Calculated properties

formula; space group; system; method; result; experimental value
F3SnTl; Cc; -; HSE06; computed E_g^dir 4.18 eV; -
O2Te; Fdd2; -; r2SCAN+rVV10; computed E_g^dir 4.38 eV; O2Te (alpha-O2Te (paratellurite), P41212): smallest direct gap 3.79 eV (powder, diffuse reflectance spectroscopy)
Cs2Mg3O16W4; I-42d; -; HSE06; computed E_g^dir 6.67 eV; -
SeSn; P213; -; HSE06; computed E_g^dir 0.48 eV; SeSn (Pnma): smallest direct gap 1.3 eV
CClS3Tl3; R3m; -; HSE06; computed E_g^dir 1.47 eV; -
K2S2O3; Pnma; -; HSE06; computed E_g^dir 5.44 eV; -
Cl3Lu; P63/mmc; -; HSE06; computed E_g^dir 4.89 eV; -
wurtzite BP; -; -; HSE06; "computed E_g^dir 3.62 eV; calculated density 3.00 g/cm^3; formation energy with respect to competing phases 13 meV/atom"; "BP (F-43m): smallest direct gap 4.25 eV (film, photo- and electroreflectance); BP (cubic, F-43m): density 2.97 g/cm³ (theoretical density)"
OSn; P21/c; -; HSE06; computed E_g^dir 2.20 eV; OSn (P4/nmm): smallest direct gap 2.27 eV
HfS4Sb2Se; C2/m; spin-restricted; r2SCAN+rVV10; computed E_g^dir 1.66 eV; -
Cl2O5W2; Cmm2; -; HSE06; computed E_g^dir 2.67 eV; -
BCl2K5P2; Cmmm; -; HSE06; computed E_g^dir 2.47 eV; -
AlMg4NaP4; C2/m; -; HSE06; computed E_g^dir 1.58 eV; -
AlRbSi2Te6; P1; -; HSE06; computed E_g^dir 2.35 eV; -
stibnite (Sb2S3); Pnma; -; HSE06; "computed E_g^dir 1.71 eV; computed E_g (with SOC) 1.63 eV"; smallest direct gap 1.72 eV (single crystal, optical absorption), band gap 1.7 eV (orthorhombic, 300 K)
NaLi3B4O8; P1; -; HSE06; computed E_g^dir 6.79 eV; -
C2Mg; P42/mnm; -; HSE06; computed E_g^dir 3.91 eV; -
BCaCuO3; P21/m; -; HSE06; computed E_g^dir 2.91 eV; -
I3Sc; P63/mmc; -; HSE06; computed E_g^dir 2.44 eV; -
Br6HgPb2; P-31m; -; optB86b-vdW; computed E_g^dir 2.27 eV; -
CdAlBr4; P-3; -; LDA; computed E_g^dir 2.70 eV; -
NaSeTl; F-43m; -; HSE06; computed E_g^dir 1.47 eV; -
Au2HgO4; I41/a; -; HSE06; computed E_g^dir 2.12 eV; -
F3Sb; Imm2; -; HSE06+D3; "computed E_g^dir 6.73 eV; calculated density 4.54 g/cm^3; formation energy with respect to competing phases 21 meV/atom"; F3Sb (orthorhombic, Ama2): density 4.38 g/cm³ (298 K)
LiN3Ti2; Cmcm; -; r2SCAN; computed E_g^dir 0.14 eV; -
HfK4Te4; Pnma; -; HSE06; computed E_g^dir 3.28 eV; -
TlYGe2O7; C2; -; HSE06; "computed E_g^dir 3.65 eV; calculated density 5.97 g/cm^3"; -
BiClF2; P-3m1; -; HSE06; computed E_g^dir 3.63 eV; -
Rb4Sr2Sb2O; I4/mmm; -; HSE06; computed E_g^dir 1.50 eV; -
BNaO4Ti; Pnma; -; HSE06; computed E_g^dir 4.44 eV; -
NaPb3S5Sb; P1; -; HSE06; computed E_g^dir 1.39 eV; -
AlBN2; Pmc21; -; HSE06; "computed E_g^dir 6.08 eV; calculated density 3.43 g/cm^3; formation energy with respect to competing phases 291 meV/atom"; -